Calculated properties

Calculations on Ga in Im-3m with DFT (PBE) yield an average distance from each atom to its closest neighbor of 2.923 Å, a cell length a of 3.375 Å and a shortest Ga–X distance (X any atom) of 2.923 Å. Calculations on ZrHfI4Cl4 in P2 with DFT-LDA yield a lowest Γ-point phonon frequency excluding acoustic modes (imaginary reported as negative) of 31.09 cm-1. With SevenNet-0 (machine-learned potential), we obtain for intermetallic NaHg2 in P6/mmm (remark: doubtful: it relaxed to a cell whose proportions differ from the given one's by over 8%) a volume per atom of 26.5 Å³ per atom. When it is measured, the volume is 23.58 Å³/atom (diffraction). Calculations on Ni2Pd2SiGe3 in Pm with AM05 yield a density of states N(E) averaged over approximately E_F ± 0.2 eV of 0.361 states/eV per atom. Calculations on Zr5C2N3 in R-3m with DFT (PBE) yield a density ρ of 6.928 g/cm³, an average distance from each atom to its closest neighbor of 2.308 Å, a cell length a of 3.284 Å, a unit-cell parameter c of 40.19 Å and an average of the 6 shortest interatomic distances from the Zr site of 2.322 Å. Calculations on the manganese nickel titanium oxide MnNiTi2O6 in R3 with DFT (PBE) (remark: not the ground state) yield a largest atomic spin magnetic moment of 4.194 μB. Calculations on Zn6SSe5 in P3m1 with vdW-DF-cx yield a harmonic mean of the directional hole effective masses of 0.299 m_0. With LDA (VWN), we obtain for the magnesium zinc oxide Mg2ZnO3 in I4/mmm (uniaxial strain ∥ [100]: +1.6%) a calculated bandgap of 2.39 eV.